Computed values

Q: What does MACE-MPA-0 (machine-learned potential) give for Hf2Ge3O10 (C2/m)?
A: The formation energy is -2.24 eV atom⁻¹.

Q: What does DFT-PBE give for ZnCa2N2 (I4/mmm, #139) (-1.2% axial strain in the [110] direction)?
A: The unit-cell parameter a is 3.579 Å, the unit-cell parameter c is 12.61 Å, the density ρ is 3.570 g/cm³, the nearest-neighbor distance averaged over all atoms is 2.066 Å, the distance from calcium to the closest atom in its first coordination shell is 2.405 Å and the largest Ca–ligand distance in the first coordination shell is 2.559 Å.
Measurements on unstrained ZnCa2N2 (I4/mmm) find a = 3.583, c = 12.658 Å (powder X-ray diffraction).

Task: estimate the DFT-PBEsol result for ScSi2NbO8 (I-4m2).
Answer: cell volume per atom 10.4 Å^3/atom

Task: estimate the DFT-r2SCAN result for MoNb2Ta2C5 (R-3m, #166) ((0001) biaxial strain, ε = +2%).
Answer: calculated Eg 0.00 eV

Q: What does PET-MAD-S 1.6 (machine-learned potential) give for hafnium indium carbide MAX phase?
A: The formation energy is -0.84 eV atom⁻¹.

Task: estimate the SevenNet-l3i5 (machine-learned potential) result for CoRu3Mo2 (Cm, #8) (+1.6% axial strain in the [010] direction).
Answer: cell volume per atom 14.2 Å^3/atom

Task: estimate the DFT-PBE result for CdHgSSe (Pmm2).
Answer: compression modulus 48 GPa

Task: estimate the HSE06@PBE result for a 2D sheet of BiSbTe3 (biaxial strain ε∥ = +3.2%).
Answer: calculated Eg 0.89 eV

Task: estimate the DFT-PBEsol result for a 2D sheet of PtSe2 (platinum(IV) selenide).
Answer: ionization energy 5.81 eV

Q: What does DFT-PBEsol give for Pd2GeSi (P21) (-1.2% biaxial strain in the (001) plane)?
A: The mean density of states in a window of roughly ±0.2 eV centred on EF is 0.289 states/eV per atom, the E_strained − E_unstrained is 1.473 meV/atom and the average in-plane normal stress (+ tensile, − compressive) is -1.079 GPa.

Task: estimate the DFT-HSE06 result for ScInO3 (P63/mmc, #194) ((0001) biaxial strain, ε = +1.5%).
Answer: calculated minimum direct band gap 3.792 eV

Task: estimate the DFT-PBEsol result for Hf3SiO8 (P2/m) (at 4 GPa).
Answer: largest O–ligand distance in the first coordination shell 2.088 Å and volumetric strain -1.639 %

Q: What does GFN1-xTB (tight binding) give for TaW3S4Se4 (P3m1, #156) ((0001) biaxial strain, ε = +1.6%)?
A: The mean density of states in a window of roughly ±0.4 eV centred on EF is 0.276 states/eV per atom, the E_strained − E_unstrained is 5.693 meV/atom and the average in-plane normal stress (+ tensile, − compressive) is 3.126 GPa.

Q: What does DFT-r2SCAN give for Al3As2Sb (Cm, #8)?
A: The harmonic average of the effective mass of holes over crystal directions is 0.249 m_e.

Task: estimate the r2SCAN0 result for CaH2 (calcium dihydride) (P42/nmc, #137) (pressurized to 16 GPa).
Answer: calculated Eg 1.43 eV

Q: What does DFT-PBE give for Zr2Sr3S4Te3 (I4mm, #107) (in the unit cell of Ba3Zr2S4Te3)?
A: The mean density of states in a window of roughly ±0.4 eV centred on EF is 0.203 states/eV per atom.

Q: What does DFT-PBE give for SrTiO3 (Pm-3m) (on the lattice of SrSnO3) (remark: doubtful)?
A: The harmonic average of the effective mass of holes over crystal directions is 1.264 m_e.

Q: What does DFT-PBE give for MnCrTi (Amm2, #38)?
A: The cell volume per atom is 13.0 Å^3/atom.

Q: What does PET-OMat-S (machine-learned potential) give for AlGaIn2S6 (P-6m2, #187) (pressurized to 2 GPa)?
A: The cell volume per atom is 20.9 Å^3/atom.

Task: estimate the B3LYP result for Ba2CsPI2 (P-6m2, #187) (applied [0001]–[11-20] shear of +1.12%).
Answer: calculated minimum direct band gap 2.388 eV

Task: estimate the revTPSS result for beta-brass (CuZn) (Pm-3m) (-1.2% biaxial strain in the (110) plane).
Answer: calculated Eg 0.00 eV
When unstrained CuZn (Pm-3m) is measured, the band gap is 0 eV (metallic, no gap).

Task: estimate the HSE06+D3(BJ)-ATM result for GaInSe3 (C2/m, #12) (remark: doubtful: the step to a band edge, which was taken from another method's bands, may not hold here).
Answer: calculated Eg 0.00 eV

Q: What does DFT-PBEsol give for K2TaCl6 (potassium hexachlorotantalate(IV)) (Fm-3m, #225)?
A: The unit-cell parameter a is 9.781 Å, the density ρ is 3.349 g/cm³, the nearest-neighbor distance averaged over all atoms is 2.627 Å, the distance from tantalum to the closest atom in its first coordination shell is 2.390 Å and the largest Ta–ligand distance in the first coordination shell is 2.390 Å.
In experiments on it, a = 9.978 Å (single crystal, 298 K, single-crystal X-ray diffraction). In experiments on K2TaCl6 (phase not stated), the density is 3.017 g/cm³.

Q: What does DFT-PBE give for AlSbO4 (P3121)?
A: The calculated minimum direct band gap is 2.753 eV.